Simulation summary

Crystal & Symmetry & Case & Method & Remark & Result & measured \\
\hline
Au$_2$BaO$_4$ & I4$_1$/a & uniaxial [001] strain of +1.2% & r2SCAN+D3(BJ)-ATM & - & ΔE vs. the undeformed cell 1.131 meV per atom; applied uniaxial stress (σ > 0 for tension) 2.004 GPa & - \\
TiSe & P-6m2 & - & HSE12 & - & mean atomic volume 16.5 Å3/atom & TiSe (P63/mmc): volume = 17.06 Å³/atom (diffraction) \\
Al$_3$BP$_4$ & R3m & - & PBE0 & - & computed direct band gap 2.738 eV & - \\
Ba6InGaO10 & I-42m & +3% biaxial strain in the (001) plane & r2SCAN & - & frequency of the lowest Γ-point optical mode (negative values denote imaginary frequencies) -71.82 cm^-1 & - \\
ZnCuAgSiSe$_4$ & I-4 & biaxially strained by +0.5% in the (100) plane & HSE06 & - & c 11.76 angstrom; density ρ 5.235 g/cm3; average nearest-neighbor distance 2.385 angstrom; shortest Si nearest-neighbour distance 2.300 angstrom; first-shell Si bond distance (max.) 2.301 angstrom; out-of-plane strain ε$_⊥$ for the (100) orientation -0.630 % & - \\
Al$_3$BN$_2$P$_2$ & P-4m2 & under an applied pressure of 8 GPa & r2SCAN & - & frequency of the lowest Γ-point optical mode (negative values denote imaginary frequencies) 176.6 cm^-1 & - \\
CuLu$_2$O$_4$ & Cmce & - & MACE-MPA-0 (machine-learned potential) & without LO-TO splitting & highest Γ-point phonon frequency 653 cm^-1 & - \\
Cu$_8$NbTaTi$_2$ & C2/m & - & GAM & - & E$_f$ 0.09 eV atom⁻¹ & - \\
Mo$_9$W$_2$Nb & Immm & biaxially strained by +1.5% in the (010) plane & r2SCAN & without LO-TO splitting & highest Γ-point phonon frequency 269 cm^-1 & - \\
SnIrTiLi & F-43m & - & mBEEF & - & directionally averaged hole effective mass (harmonic mean) 0.761 m_e & - \\
TeSe$_2$ & Cmmm & - & RPA@r2SCAN & - & energy per atom referenced to the C2 structure 151.8 meV per atom & - \\
Zn$_3$S$_2$Te & I-4m2 & uniaxial [001] strain of -1% & r2SCAN-L & - & ΔE vs. the undeformed cell 0.756 meV per atom; applied uniaxial stress (σ > 0 for tension) -0.451 GPa & - \\
Cu$_3$GeN & Pm-3m & - & PET-MAD-S 1.6 (machine-learned potential) & without LO-TO splitting & highest Γ-point phonon frequency 544 cm^-1 & - \\
Ga$_2$Ag$_2$Sr & I4/mmm & - & PBEsol & - & E$_f$ -0.34 eV atom⁻¹ & - \\
Pt5Au & P2/m & - & EAM (force field) & - & frequency of the highest optical mode at Γ in the computed cell 156.2 cm^-1 & - \\
Si$_2$N$_2$O & Cmc2$_1$ & biaxially strained by +1.6% in the (100) plane & LDA & - & computed direct band gap 4.782 eV & - \\